{"formula": "BaPbHfZrO₆", "sg": "Pmmm", "case": "+1% uniaxial strain along [010]", "xc": "PBEsol", "remark": "doubtful", "reciprocal of the direction-averaged inverse hole effective mass [m₀]": 1.682}
{"formula": "gallium selenide (GaSe)", "case": "freestanding sheet", "xc": "HSE06@PBE", "calculated lowest direct band-gap energy E_dir [eV]": 2.682}
{"formula": "MnP-type cobalt arsenide", "case": "-1.5% biaxial strain in the (001) plane", "xc": "SevenNet-l3i5 (machine-learned potential)", "cell volume per atom [Å^3/atom]": 13.3, "experiment": "unstrained CoAs (Pnma): volume 13.52 Å³/atom (diffraction)"}
{"formula": "Ga3Al3As5Sb", "sg": "P3m1", "xc": "r2SCAN", "bulk modulus [GPa]": 70}
{"formula": "RbSn₂PCl₆", "sg": "P4/mmm", "case": "+2.4% biaxial strain in the (100) plane", "xc": "PBEsol", "cell volume per atom [Å^3/atom]": 31.5}
{"formula": "Mg₃Sn₂O₅", "sg": "I4/mmm", "xc": "PBEsol+U", "calculated lowest direct band-gap energy E_dir [eV]": 1.158}
{"formula": "ε-dititanium nitride", "sg": "P4₂/mnm", "case": "-1.5% uniaxial strain along [100]", "xc": "MACE-MPA-0 (machine-learned potential)", "energy difference ΔE with respect to the unstrained lattice [meV atom⁻¹]": 1.932, "uniaxial stress (tension positive) [GPa]": -3.395}
{"formula": "hafnium carbide (HfC)", "sg": "P6₃mc", "xc": "PBE", "cell volume per atom [Å^3/atom]": 15.0}
{"formula": "CoSb6Se2", "sg": "P-62m", "case": "on the lattice of CoSb6Te2", "xc": "LDA", "average distance from each atom to its closest neighbor [Å]": 2.877, "Se-site bond length averaged over the 9 nearest neighbours [Å]": 3.298}
{"formula": "Zr₄Cr₂C₃N₃", "sg": "P4mm", "case": "spins ferromagnetic", "xc": "PBE", "lattice parameter a [Å]": 3.223, "cell length c [Å]": 13.43, "mass density [g/cm^3]": 6.507, "average distance from each atom to its closest neighbor [Å]": 2.129}
{"formula": "příbramite (copper antimony diselenide)", "case": "-2% biaxial strain in the (010) plane", "xc": "PBE", "lattice parameter a [Å]": 6.336, "cell parameter along the b axis [Å]": 4.105, "cell length c [Å]": 14.73, "mass density [g/cm^3]": 5.952, "average distance from each atom to its closest neighbor [Å]": 2.466, "smallest first-neighbour distance of copper [Å]": 2.400}
{"formula": "beta1-trinickel silicide", "case": "+3.6% biaxial strain in the (111) plane", "xc": "PET-OMat-S (machine-learned potential)", "cell volume per atom [Å^3/atom]": 11.2}